With r2SCAN, we obtain for RbLu(SeO4)2 (P-3m1) an average volume per atom of 18.2 Å^3/atom.

With r²SCANh, we obtain for Ba2BiO3I (P1) a heat of formation of -2.14 eV per atom.

Calculations on CaY2ZrO6 (R3) with a learned potential, on a structure that the potential relaxed and DFT didn't yield a MLIP-relaxed volume (no DFT relaxation) of 13.87 Å^3/atom, a MLIP formation energy (MLIP-relaxed structure, no DFT relaxation) of -3.792 eV per atom and a ML-potential decomposition energy (negative if stable, structure relaxed by the potential and not by DFT) of 37 meV atom⁻¹.

Calculations on elpasolite Cs2AgSbCl6 with HSEsol yield an average volume per atom of 29.7 Å^3/atom. In the lab, Cs2AgSbCl6 (Fm-3m) shows a volume of 30.32 Å³/atom (213 K, diffraction).

Calculations on Ba3SrB8O16 (Pnc2) with r²SCAN+rVV10 yield a net spin moment of 0.00 Bohr magnetons per atom.

Calculations on CoO(OH) (R3m) with PBEsol yield a ρ of 5.05 g/cc. Experiment gives CoO(OH) (R-3m) a density of 4.72 g/cm³.

Calculations on Tl2HgSb2Te5 (R3m) with r²SCAN+rVV10 yield a ρ of 7.65 g/cc, a ΔE vs. competing phases of 30 meV atom⁻¹ and a cohesion energy of 2.55 eV per atom.

With r2SCAN, we obtain for Mg(BF4)Br (P4_2/ncm) a calculated band-gap energy of 5.60 eV.

Calculations on Li5Cu10Al2Si3 (C2/m) with r2SCAN yield a calculated band-gap energy of 0.00 eV.

With r2SCAN, we obtain for Ca2ReTcO6 (P21/c) a calculated direct gap E_g^dir of 0.95 eV.

With PBE, we obtain for Na2B2F7(BF4) (C2) a ρ of 1.55 g/cc and a cohesion energy of 5.01 eV per atom.

Calculations on NaY2NbO6 (P2_1/c) with HSE06 yield a calculated direct gap E_g^dir of 5.32 eV.

Calculations on Ra2BaPoO6 (Fm-3m) with DD-r²SCANH with spin-orbit coupling yield a DD-r2SCANH minimum direct gap minus fundamental gap of 0.26 eV.

Calculations on LiPd2InO6 (C2/m) with r2SCAN yield an average volume per atom of 12.3 Å^3/atom.

Calculations on LiCaBi (P6_3/mmc) with HSE06 yield a calculated direct gap E_g^dir of 1.11 eV.

With r²SCAN+rVV10, we obtain for NaRhI4 (P2/c) a heat of formation of -0.61 eV per atom.

Calculations on Ca2Ag3Al14 (R3m) with r2SCAN yield a net spin moment of 0.00 Bohr magnetons per atom.

With HSE06, we obtain for Ruddlesden–Popper K2NiF4 a calculated direct gap E_g^dir of 6.35 eV and a ρ of 3.31 g/cc.

With r2SCAN, we obtain for inverse spinel CuGa2O4 (Imma) a largest local moment of 0.68 μ_B, a magnetization of 0.00 T and a magnetic energy difference ΔE = E_other − E_FM (lowest-energy other order) of -3 meV per magnetic atom.

With r²SCAN+U, we obtain for MnTcBr6 (P312) a ρ of 4.25 g/cc and a ΔE vs. competing phases of -18 meV atom⁻¹.

With PBE, we obtain for ZnHfF6 (R-3) a ρ of 4.45 g/cc, a ΔE vs. competing phases of -44 meV atom⁻¹ and a cohesion energy of 5.04 eV per atom.

Calculations on CuFeCl4 (P-42c) with PBE yield an average volume per atom of 27.2 Å^3/atom.

With PBE, we obtain for Ba2Al5 (Cmcm) an average volume per atom of 28.4 Å^3/atom.

With GW (G₀W₀@r²SCAN), we obtain for ZrOSe (P4/nmm) a calculated band-gap energy of 1.59 eV.